According to DFT-r2SCAN, AlMn4B4 (Immm, orthorhombic) has a cell volume per atom of 9 Å^3/atom.
According to DFT-r2SCAN, ZnCd2HgO4 (I-4, tetragonal) has a cell volume per atom of 15 Å^3/atom.
According to r²SCAN+rVV10, pyrochlore Ta2Pb2O7 (Fd-3m, cubic) has a cell volume per atom of 14 Å^3/atom.
In the lab, Sc2CaO4 (Pnma) shows a volume of 11.80 Å³/atom (diffraction). According to DFT-r2SCAN, Sc2CaO4 (Pnma, orthorhombic) has a cell volume per atom of 12 Å^3/atom.
According to DFT-r2SCAN, MgTiGa2B3 (P-3m1) has a cell volume per atom of 12 Å^3/atom.
As measured, WO3 (P21/c) has a volume of 13.24 Å³/atom (diffraction). According to DFT-r2SCAN, WO3 (P-3, trigonal) has a cell volume per atom of 21 Å^3/atom.
At the HSEsol level, Al2SrC2 (P-3m1, trigonal) shows a cell volume per atom of 14 Å^3/atom.
According to DFT-r2SCAN, YRbO2 (R-3m, rhombohedral) has a cell volume per atom of 17 Å^3/atom.